DFT results

Task: estimate the PET-MAD, harmonic, on a structure that the potential relaxed and DFT didn't result for diamond (carbon) (remark: without LO-TO splitting).
Answer: highest zone-center phonon frequency 1262 cm⁻¹
Measurements on it find a highest zone-centre phonon of 1332 cm⁻¹ (diamond, single crystal, Raman).

Task: estimate the vdW-DF-cx result for A15 V3Ge (Pm-3n, No. 223).
Answer: isotropic shear modulus 47.7 GPa, isotropic Young's modulus 133 GPa, isotropic Poisson's ratio 0.389, elastic constant C11 253 GPa, elastic constant C12 173 GPa and elastic constant C13 173 GPa
In the lab, it shows a C11 of 286.6 GPa (A15, single crystal, 77 K) and a C12 of 108.2 GPa (A15, single crystal, 298 K).

Task: estimate the HSEsol result for CdI2-type vanadium dichloride (P-3m1, No. 164) (remark: in its own antiferromagnetic order).
Answer: net magnetic moment 0.0 μB per atom

Task: estimate the DFT (PBE) result for antifluorite Na2Se (Fm-3m).
Answer: formation energy -1.1 eV per atom
Experimentally, it has a formation enthalpy of -341.4 kJ/mol (298 K).

Task: estimate the DFT (PBEsol) result for ZnTm2S4 (Pnma, No. 62).
Answer: volume 22 Å³ per atom
In experiments on it, the volume is 23.21 Å³/atom (diffraction).

Q: What does DD-RSH-CAM with spin-orbit coupling give for Rb2In2Te6O16 (P-1, No. 2) (at the r²SCAN equilibrium geometry)?
A: The theoretical band gap is 5.7 eV.

Task: estimate the optB88-vdW result for calcite calcium carbonate (R-3c, No. 167).
Answer: lattice constant a 5.021 Å and lattice constant c 16.867 Å
As measured, CaCO3 (R-3c) has a = 4.98, c = 17.02 Å (calcite).

Q: What does PBE+U give for cobalt(II,III) sulfide (Co3S4) (Fd-3m, No. 227) (remark: in its own antiferromagnetic order)?
A: The net magnetic moment is 0.0 μB per atom.

Task: estimate the PBE0 result for Na3Li(SO4)2·6H2O (R3c, No. 161).
Answer: volume 10 Å³ per atom

Task: estimate the r2SCAN meta-GGA result for cubic lutetium(III) oxide.
Answer: elastic constant C33 239 GPa, elastic constant C44 83.2 GPa and elastic constant C66 83.2 GPa

Q: What does BLYP give for rock-salt lead(II) selenide (remark: negative for an imaginary frequency, so the structure is unstable in this method)?
A: The TO phonon at Γ is -37.8 cm⁻¹.
When it is measured, the zone-centre TO phonon is 44 cm⁻¹ (NaCl type, 77 K).

Task: estimate the rVV10 result for LiAlSi2O6 (C2/c).
Answer: bulk modulus 137 GPa
In experiments on it, the bulk modulus is 138.3 GPa (low-pressure clinopyroxene C2/c, single crystal, single-crystal X-ray diffraction compression).

Task: estimate the DFT (PBEsol) result for 1T-vanadium(IV) selenide (P-3m1, No. 164).
Answer: spin moment of V 0.31 μB

Q: What does PBE0 give for melilite-type distrontium magnesium disilicate (at the r²SCAN equilibrium geometry)?
A: The theoretical band gap is 7.1 eV.
In experiments on it, the optical gap is 7.0 eV (roughly, between 10 K and room temperature, from the excitation spectra of Eu²⁺).

Q: What does vdW-DF-cx give for Co2FeGa (Fm-3m)?
A: The lattice constant a is 5.651 Å.
Measurements on it find a = 5.737 Å (L2_1).

Q: What does revPBE+D3 give for rock-salt strontia?
A: The static dielectric constant is 19.
When SrO (Fm-3m) is measured, the static permittivity is 13.3 (273 K, dielectric measurement at 2 MHz).

Q: What does r2SCAN+D4 give for PbAlO4B (Pnma, No. 62)?
A: The volume is 11 Å³ per atom.
As measured, it has a volume of 11.33 Å³/atom (diffraction).

Q: What does optB86b-vdW give for reedmergnerite (NaSi3BO8)?
A: The formation energy is -2.8 eV per atom.

Q: What does DFT (PBE) give for wurtzite beryllia (remark: of the electrons alone, at long wavelengths)?
A: The refractive index is 1.76 and the birefringence is 0.0184.
In experiments on it, the refractive index is 1.719 (bromellite (wurtzite type), at 589 nm) and the size of the birefringence is 0.014 (single crystal).

Task: estimate the revPBE+D3 result for Sn5Ba (P6/mmm, No. 191).
Answer: lattice constant a 5.340 Å and lattice constant c 6.995 Å
When it is measured, a = 5.37, c = 7.097 Å (hexagonal, single crystal, 300 K, single-crystal X-ray diffraction).

Q: What does SCAN give for layered VLiO2 (R-3m, No. 166)?
A: The formation energy is -2.6 eV per atom.

Task: estimate the HSE06, corrected for spin-orbit coupling result for Zn2MoO7Te (P2_1, No. 4).
Answer: theoretical band gap 4.9 eV

Task: estimate the PBE+U result for double perovskite Cs2NaFeCl6 (Fm-3m).
Answer: spin moment of Fe 4.00 μB
In experiments on Cs2NaFeCl6 (Fm-3m), the ordered moment is 3.4 μB (for Fe, 1.5 K, neutron powder diffraction).

Q: What does MS2 give for Nd3Te4 (I-43d, No. 220)?
A: The volume is 30 Å³ per atom.
As measured, it has a volume of 29.95 Å³/atom (diffraction).